Crystal & Symmetry & System & Theory & Remark & Result & measured \\
\hline
hexagonal GaTe & P63/mmc & Mn substituting for Te, 1 in 16 & LDA & - & net spin moment of the cell 3 μB; largest spin moment on one atom 3.695 μB & - \\
Co$_{4}$TaW & P-3m1 & - & SevenNet-l3i5 (machine-learned potential) & without LO-TO splitting & top optical phonon 367 cm⁻¹ & - \\
Cu$_{3}$Mo$_{2}$O$_{12}$W$_{2}$Y & C2/m & - & HSE06 & - & net moment 0.23 μB per atom & - \\
Ge2PtSe2Te2 & C2/m & sheet, 2 layers & r²SCAN+D3(BJ) & - & electron affinity 4.88 eV & - \\
NiC4N2H8O4 & C2/m & sheet, 2 layers & rVV10 & - & calculated band gap 1.12 eV & - \\
F$_{8}$NiPd$_{2}$(100) surface & C2/m & 4.5 Å film & HISS & not the ground state & calculated band gap 0.00 eV & - \\
AlBa$_{2}$Sn$_{3}$Zn$_{4}$ & P-4m2 & neutral antisite Al on the Zn sublattice (site 2 of 3), 30-atom cell & HSE06 & - & density of states within about 0.4 eV of the Fermi level 0.239 states/eV per atom & - \\
arsenic triselenide (As$_{2}$Se$_{3}$) & C2/m & 2D form, 1 layer & rev-vdW-DF2 & - & ionization potential 5.36 eV & - \\
Pt$_{8}$Ti & I4/mmm & - & r2SCAN & - & lattice constant a 8.350 Å; lattice constant c 3.912 Å & a = 8.312, c = 3.897 Å (diffraction) \\
marcasite-type nickel diselenide & Pnnm & Co-on-Ni substitution, 1 in 8 & r2SCAN & - & density of states within about 0.4 eV of the Fermi level 0.649 states/eV per atom & - \\
MoO$_{6}$Ta$_{2}$ & C2/m & - & r²SCAN+D3(BJ)-ATM & - & net moment 0.37 μB per atom & - \\
Cu$_{2}$Mg(10-10) surface & P6$_{3}$/mmc & 8.5 Å film & PBEsol & - & surface energy 1.36 J/m² & - \\